Computed values

compound & symmetry & case & functional & result & measured \\
\hline
tetragonal EuPb$_3$ intermetallic & P4/mmm, tetragonal & - & MACE-MPA-0 (machine-learned potential) & mean atomic volume 30.6 Å3/atom & EuPb3 (Pm-3m): volume = 29.74 Å³/atom (diffraction) \\
tetragonal tungsten oxide (WO$_2$) & P4$_2$/mnm, tetragonal & at the lattice parameters of PbO$_2$ & r²SCAN & D(E) averaged from about 0.2 eV below to about 0.2 eV above E$_F$ 1.117 states/eV per atom & - \\
ZnLaScO4 & I4mm & - & mBJ & hole effective mass m$_h$* harmonically averaged over directions 0.817 m₀ & - \\
orthorhombic BC$_2$N & P222$_1$, orthorhombic & (010) biaxial strain, ε = -2.4% & GGA-PBE & mean atomic volume 5.7 Å3/atom & - \\
cubic CoAl intermetallic & P2$_1$3, cubic & - & PET-MAD-S 1.6 (machine-learned potential) & min. optical phonon freq. at Γ (imag. as negative) 167.6 cm⁻¹ & - \\
orthorhombic YFeCu intermetallic & Imma, orthorhombic & - & GGA-PBE & cell length a 5.071 angstrom; lattice constant b 5.166 angstrom; c-axis lattice parameter 7.546 angstrom; density ρ 7.000 g/cm^3; average distance from each atom to its closest neighbor 2.702 angstrom; minimum first-shell coordination distance d$_{min}$ of Y 2.988 angstrom & - \\
monoclinic Ga$_8$P$_3$As$_5$ & P2, monoclinic & -1.5% strain applied along the [100] axis & GGA-PBEsol & conduction-band effective mass 0.06 m₀ & - \\
tetragonal NbNiAl$_2$ intermetallic & I$\bar{4}$m2, tetragonal & - & PET-OMat-S (machine-learned potential) & bulk modulus K 135 GPa & - \\
tetragonal MnFeNi$_6$ intermetallic & P4/mmm, tetragonal & +2% strain applied along the [001] axis & MEAM (force field) & strain energy 1.956 meV/atom; applied uniaxial stress (σ > 0 for tension) 2.789 GPa & - \\
orthorhombic strontium calcium tin oxide (SrCaSn$_2$O$_6$) & Imm2, orthorhombic & - & SevenNet-l3i5+D3(BJ) (machine-learned potential) & E$_f$ -2.34 eV per atom & - \\
rhombohedral Ta$_3$Ru$_8$Al intermetallic & R3m, rhombohedral & - & GGA-PBEsol & D(E) averaged from about 0.4 eV below to about 0.4 eV above E$_F$ 1.079 states/eV per atom & - \\
orthorhombic lithium gold oxide (LiAuO) & Fddd, orthorhombic & -2.25% strain applied along the [100] axis & r²SCAN & calculated minimum direct band gap 0.977 eV & - \\